Measurements on C8H16N2O8S2 (P-1) find a = 5.254, b = 6.59, c = 10.342 Å (single crystal, 125 K, single-crystal X-ray diffraction, on the paper's own axes). HSE06+D3 predicts that triclinic C8H16N2O8S2 (P-1, no. 2) (P = 6 GPa) has an a-axis length of 5.059 Å, a b lattice parameter of 5.993 Å, a cell parameter along the c axis of 9.664 Å, a D_calc of 2.012 g/cc, a nearest-neighbor distance averaged over all atoms of 1.138 Å and a shortest H nearest-neighbour distance of 1.022 Å. TASK gives KLaSSe (R3m) a hole effective mass m_h* harmonically averaged over directions of 0.935 mₑ. vdW-DF-cx predicts that Ti6Si2BC (C2/m) has a density of states N(E) averaged over approximately E_F ± 0.2 eV of 0.666 states/eV per atom. SCAN gives 4H-germanium (remark: doubtful: the gap is so narrow that the bands may be crossed or inverted) a calculated minimum direct energy gap of 0.064 eV. PBEsol predicts that tetragonal AgCdPS4 (I-4, no. 82) has a hole effective mass m_h* harmonically averaged over directions of 0.742 mₑ, a G_H of 12.19 GPa, an isotropic Young's modulus in the Voigt–Reuss–Hill (VRH) scheme of 32.71 GPa, an elastic tensor component C11 of 45.37 GPa and an elastic tensor component C12 of 21.84 GPa. HSE06+D3(BJ) predicts that triclinic C12H12Br2Cl2AgN2 (P-1, no. 2) has a cell volume per atom of 12.3 Å³ per atom. Experiment gives unstrained Nb3Au2 (I4/mmm) a volume of 17.34 Å³/atom (diffraction). PBEsol gives Nb3Au2 (I4/mmm) (+1.5% uniaxial strain along [001]) a cell volume per atom of 17.4 Å³ per atom. r2SCAN-L predicts that trigonal SrTlO6I (P312, no. 149) has a ΔE_f of -1.21 eV per atom. RPA@r2SCAN gives rhombohedral ScTlF6 (R-3, no. 148) (remark: doubtful: it includes the strain energy of another functional's geometry) a ΔE_f of -2.98 eV per atom. HSE06 gives trigonal GaAl5N5Sb (P3m1, no. 156) (remark: doubtful: it includes the strain energy of another functional's geometry) a ΔE_f of -1.17 eV per atom. MACE-MPA-0 (machine-learned potential) predicts that rhombohedral TaSeS (R3m, no. 160) (ordered, space group R3m, 15% unlike pairs) (remark: doubtful: it includes the strain energy of another functional's geometry) has a ΔE_f of -0.93 eV per atom. r²SCAN predicts that rhombohedral Pb4SnS5 (R-3m, no. 166) (+2.25% shear deformation between [11-20] and [1-100]) has an E_strain of 1.418 meV per atom and a shear stress τ of 0.767 GPa. AM05 gives Ta3Cr7FeAl (P3m1) a density of states N(E) averaged over approximately E_F ± 0.4 eV of 0.932 states/eV per atom. HSE06 predicts that monoclinic Au6In5 (C2/m, no. 12) (uniaxial strain ∥ [100]: -3%) has a density of states N(E) averaged over approximately E_F ± 0.4 eV of 0.280 states/eV per atom, an E_strain of 4.533 meV per atom and a uniaxial stress (tension positive) of -2.402 GPa. When Ba2MnWO6 (Fm-3m) is measured, the ordered moment is 4.5 μB (cubic double perovskite, for Mn, 2 K, neutron powder diffraction). WC gives double perovskite barium manganese tungstate (remark: not the ground state) a maximum spin magnetic moment on a single atom of 4.084 μ_B. rev-vdW-DF2 predicts that rhombohedral La2PbI2 (R-3m, no. 166) (biaxial ε_∥ = +1%, (001) plane) has an onset of the high-absorption region (α ≥ 10/μm) of 0.595 eV, a power reflection coefficient at 589 nm of 28.16 %, a real part of the complex refractive index at 589 nm of 2.431, a 589 nm extinction coefficient of 1.329, a real part of the complex refractive index at 193 nm of 1.031 and a 193 nm extinction coefficient of 1.774.